DFT results

| Crystal | Space group | Case | Functional | Remark | Result | measured |
|---|---|---|---|---|---|---|
| spinel nickel germanate | - | at p = 12 GPa | MS-B86bl | - | magnetic moment 0.57 μB/atom | - |
| B2 VRu | Pm-3m | +3% biaxial strain in the (110) plane, other dimensions held | GW (G₀W₀@PBE) | - | mean density of states in a window of roughly ±0.2 eV centred on E_F 1.934 states/eV per atom; average electron speed at the Fermi level 2.354 10⁵ m/s | - |
| cesium tellurate | I4/mmm | lattice fixed to that of Rb2TeO4 | DFT (r2SCAN) | - | static relative permittivity 15.3 | - |
| ZrRhPdAu | Pmmm | uniaxially strained by +1.6% along [010], zero transverse strain | PET-MAD-S 1.6 (machine-learned potential) | without LO-TO splitting | highest Γ-point phonon frequency 182 cm-1 | - |
| Sr2HfS4 | I4/mmm | lattice fixed to that of Ba2HfS4 | DFT (r2SCAN) | - | theoretical E_g^dir 1.150 eV | - |
| CrTiCN | R3m | at p = 7.5 GPa | r2SCAN+SOC | - | magnetic moment 0.62 μB/atom | - |
| SnSi5P8 | Pm | - | PET-MAD-S 1.6 (machine-learned potential) | doubtful: the cells may differ in a second way, such as a distortion that only some of them made, so their differences needn't come from the stated change | volume per atom 22.8 Å3/atom | - |
| alpha-PbO2-type tin dioxide | - | - | LDA (VWN) | - | theoretical E_g^dir 1.290 eV | SnO2 (Pbcn): band gap 3.74 eV (film, optical transmission) |
| antiperovskite La3AlN | Pm-3m | - | DFT (PBEsol) | - | ν_H 0.238; longitudinal acoustic velocity (polycrystalline average) 4.715 km s⁻¹; transverse acoustic velocity v_T in polycrystalline form 2.763 km s⁻¹; elastic-constant Debye temperature T_D 310.0 K | - |
| ordered Rb0.75K0.25H | Cmmm | - | DFT (PBEsol) | - | E_form -0.19 eV atom⁻¹ | - |
| Ca2SeH2 | I4/mmm | lattice fixed to that of Sr2SeH2 | DFT-LDA | without LO-TO splitting | highest Γ-point phonon frequency 891 cm-1 | - |
| ZnTlAlSe3Te | P1 | (001) biaxial strain, ε = -0.5% | hybrid DFT (HSE06) | - | lowest zone-center optical phonon frequency (negative if imaginary) 57.87 cm-1 | - |
| D03 triiron aluminide | - | - | PBEsol+DMFT | - | long-time d-shell moment in the paramagnet (maximum over sites) 2.297 Bohr magnetons; maximum instantaneous local moment of a d shell 2.598 Bohr magnetons | - |
| K3F2Cl | P-3m1 | - | DFT (PBEsol) | - | harmonic mean of the directional hole effective masses 2.005 m_0; G_VRH 14.39 GPa; E_VRH 36.60 GPa; elastic modulus C11 43.68 GPa; elastic modulus C12 16.94 GPa | - |
| Li4CuNBrCl | Imm2 | - | HISS | - | bulk modulus B 39 GPa | - |
| TaPt3 | Fmmm | - | vdW-DF2 | - | volume per atom 17.3 Å3/atom | TaPt3 (Pmmn): volume 15.39 Å³/atom (diffraction) |